We ran HSEsol on chalcopyrite ZnSiP2 (space group I-42d) (+1.6% uniaxial strain along [100]) and found that its computed E_gap is 1.81 eV. In experiments on unstrained ZnSiP2 (I-42d), the band gap is 2.07 eV (experimental pseudodirect gap quoted from Landolt-Börnstein).
When Ba3Ti2O7 (space group Fmm2) (uniaxially strained by -2.25% along [010]) is calculated with r²SCAN, the computed E_gap is 2.87 eV.
We ran GW (G₀W₀@PBEsol) on ordered Cd0.75Hg0.25Te (space group Pm) and found that its computed E_gap is 0.74 eV. When Cd0.75Hg0.25Te (alloy, F-43m) is measured, the optical gap is 1.03 eV (film, electrodeposited, annealed at 300 C, optical absorption).
We ran HSE06 on Sc6Ga2O (space group Fm-3m) and found that its computed E_gap is 0.00 eV.